Simulation summary

GGA-PBE predicts that MgCr₂S₄ (magnesium thiochromite) (Fd3̄m) (at 5 gigapascals) has a calculated energy band gap of 0.75 eV.
Experiment gives unstrained LuVO4 (I41/amd) a band gap of 3.8 eV (single crystal). HSEsol gives zircon-type lutetium vanadate (I4₁/amd) (under uniaxial strain of +4.5% in the [001] direction, other dimensions fixed) a calculated energy band gap of 4.20 eV.
LDA+SOC predicts that MoSeTe (P6̄m2) (+4.5% shear deformation between [112̄0] and [0001]) has a calculated energy band gap of 0.35 eV.
WC predicts that HfZrN2 (P4/mmm) (-3% biaxial strain in the (001) plane, other dimensions held) has a calculated energy band gap of 0.00 eV.
GGA-PBEsol predicts that Ge₃SiO₈ (P2/m) (uniaxially strained by +1.6% along [001]) has a calculated energy band gap of 1.81 eV.
Experimentally, unstrained AgHgAsS3 (Cc) has an optical gap of 1.9 eV (at an unstated temperature). HSE06@PBE predicts that laffittite (AgHgAsS₃) (ε_biax = -1.5% in the (001) plane) has a calculated energy band gap of 2.08 eV.
When K2CdSe2O6 (R-3m) is measured, the band gap is 4.77 eV (powder, UV-vis diffuse reflectance). GGA-PBEsol predicts that K₂CdSe₂O₆ (R3̄m) has a calculated energy band gap of 3.79 eV.
LDA predicts that Bi4Sb2Te5Se (P3m1) (remark: doubtful: the gap is so narrow that the bands may be crossed or inverted) has a calculated energy band gap of 0.06 eV.
HSE06@PBE gives Mg₃Y₂As₄ (P4̄3m) (under biaxial strain of +1.5% in the (001) plane, other dimensions fixed) a calculated energy band gap of 1.98 eV.
Experimentally, Cs3Sb (Fm-3m) has a band gap of 1.6 eV (DO3). HSE06@PBE gives cubic tricesium antimonide a calculated energy band gap of 1.19 eV.
GFN1-xTB (tight binding) gives a 2D sheet of ZrTiS₂Se₂ (+0.5% in-plane uniaxial strain perpendicular to the shortest lattice vector) a calculated energy band gap of 0.16 eV.
As measured, InSe (phase not stated) has a band gap of 1.2 eV. HSE06@PBE gives monoclinic indium(II) selenide a calculated energy band gap of 1.05 eV.
AM05 predicts that WMoN₂ (P3̄m1) (at 4 gigapascals) has a calculated energy band gap of 0.00 eV.
GGA-PBE predicts that TaMoCo₆ (P4/mmm) (ε_biax = +1.5% in the (001) plane) has a calculated energy band gap of 0.00 eV.
GGA-PBEsol gives Sc2InAlN4 (R3m) a calculated energy band gap of 0.89 eV.
r2SCAN+D3(BJ) gives CdSnN₂ (cadmium tin nitride) (P4̄m2) (with the lattice vectors of ZnSnN₂) a calculated energy band gap of 0.00 eV.